According to r²SCAN+D3(BJ), a free-standing 2D crystal of ordered Hf0.5Zr0.5SSe in P2_1/m (4L) (remark: doubtful: the k-points may have missed a band edge, or a crossing of bands) has an electron affinity of 5.19 eV.

At the r2SCAN meta-GGA level, a neutral Hf vacancy (14-fold site) in Hf5Fe2Au in I4/mcm (32-atom cell) shows an average DOS within approximately ±0.4 eV of the Fermi level of 0.798 states/eV per atom.

At the WC level, La-site Ba (BaLa) in AlLaO6Ru2 in Pmn2_1 (1 out of 4) shows an average DOS within approximately ±0.4 eV of the Fermi level of 0.634 states/eV per atom.

According to r2SCAN meta-GGA, Sb substituting for Ge (site 4 of 5) in Ge5Si3C6 in Cm (1 in 15) has an energy of substitution of 2.32 eV.

At the HSE06 hybrid DFT level, the (010) surface of PdZn5 in Amm2 (5.6 Å film) (remark: doubtful: it includes the strain energy of another functional's geometry) shows a surface formation energy of 0.92 J/m^2.

According to r2SCAN meta-GGA, Mo substituting for V in ZrVAg in P4/nmm (1 in 8) has a lattice parameter a of 3.100 Å, a c-axis lattice parameter of 11.19 Å, an average bond length at the dopant site (4 nearest neighbors) of 2.568 Å and a relative variation of the volume per atom of 0.558 %.

At the HISS level, the (0001) surface plane of scandium(III) telluride in R-3c (thickness t = 9.9 Å) shows an electron affinity of 4.65 eV.

At the HSE06 hybrid DFT level, O-site F (FO) (4-fold site) in O6RbScSe2 in P6_3mc (1 out of 24) shows a lattice parameter a of 5.636 Å, a c-axis lattice parameter of 12.67 Å, an average distance from the dopant site to its nearest neighbor of 1.964 Å and a relative variation of the volume per atom of 0.587 %.

At the r²SCAN+SOC level, the (100) surface plane of AuRh2Zr2 in P4/mbm (thickness t = 11.0 Å) (remark: doubtful: the cells may differ in a second way, such as a distortion that only some of them made, so their differences needn't come from the stated change) shows a surface formation energy of 1.85 J/m^2.

Measurements on P2SrZn2 (P-3m1) find an ionisation energy of 5 eV (powder, photoelectron yield spectroscopy). According to DFT (PBEsol), the (101) surface plane of P2SrZn2 in I4/mmm (thickness t = 11.2 Å) has a VBM depth below vacuum of 4.73 eV.

At the HSE06 hybrid DFT level, Al3C4FeLa4N4 in I-42m shows a magnetization M of 0.13 μ_B/atom.

At the r2SCAN meta-GGA level, Si-site Au (AuSi) in Co2HfSi2 in I4/mmm (1 out of 10) shows an average DOS within approximately ±0.4 eV of the Fermi level of 0.509 states/eV per atom.

At the r2SCAN meta-GGA level, the (11-20) surface of La2SbSe in R-3m (4.4 Å film) (remark: doubtful) shows an average DOS within approximately ±0.2 eV of the Fermi level of 0.704 states/eV per atom.

According to r2SCAN meta-GGA, In-site Cd (CdIn) (site 2 of 2) in ordered In0.75Al0.25Sb in I-42m (1 out of 12) has an energy of substitution of 0.66 eV.

According to HSEsol, the (010) surface of Sr4Ca3Zn2 in C2/m (6.3 Å film) (remark: doubtful: it includes the strain energy of another functional's geometry) has a surface formation energy of 0.49 J/m^2.

According to r2SCAN meta-GGA, a neutral Se vacancy (site 2 of 3) in a sheet of WMoSSe3 (36-atom cell) (remark: doubtful) has a VBM depth below vacuum of 5.73 eV.

According to HISS+SOC, the (010) surface plane of barium metatantalate in C2/m (thickness t = 7.8 Å) (remark: doubtful: it includes the strain energy of another functional's geometry) has a surface formation energy of 0.81 J/m^2.

According to r2SCAN meta-GGA, the (010) surface plane of BBrCl4Sc4 in C2/m (thickness t = 7.1 Å) has a mean NN distance of 2.397 Å, a film thickness measured between the outermost atomic centers of 6.000 Å and a shortest interatomic distance of 2.205 Å.

At the DFT (PBEsol) level, Ca4CuNi3Si8 in C2/m shows a heat of formation of -0.56 eV/atom.

According to DFT (PBEsol), the (100) surface of Nb5Bi in Cmmm (6.9 Å film) has a work function of 4.50 eV.

At the TM level, the (010) surface plane of NbO8TiW2 in Imm2 (thickness t = 6.9 Å) shows a work function of 5.18 eV.

At the r²SCAN+D3(BJ) level, the (110) surface plane of AuLaSn in F-43m (thickness t = 4.9 Å) shows a calculated band-gap energy of 0.35 eV.

At the r2SCAN meta-GGA level, BaMgPdZn in R3m shows a lattice parameter a of 4.635 Å and a c-axis lattice parameter of 17.11 Å.

At the r2SCAN meta-GGA level, a (100) thin film of BaCoNiP2 (~8 Å thick, outermost Ba replaced by Eu) shows a magnetization M of 0.78 μ_B/atom.